Pb4TiRuO8 [Cmmm]
functional: r²SCAN
E_form: -1.63 eV atom⁻¹

orthorhombic YSn2 [Cmcm]
functional: rVV10
remark: doubtful: it includes the strain energy of another functional's geometry
E_form: -0.56 eV atom⁻¹
observed: formation enthalpy -194.5 kJ/mol (direct isoperibol calorimetry)

tetragonal Zr5In2Sn [I4/mmm]
functional: SevenNet-l3i5 (machine-learned potential)
E_form: -0.35 eV atom⁻¹

triclinic Y2FeCoGe4 [P1]
functional: r2SCAN+rVV10
remark: doubtful: it includes the strain energy of another functional's geometry
E_form: -0.54 eV atom⁻¹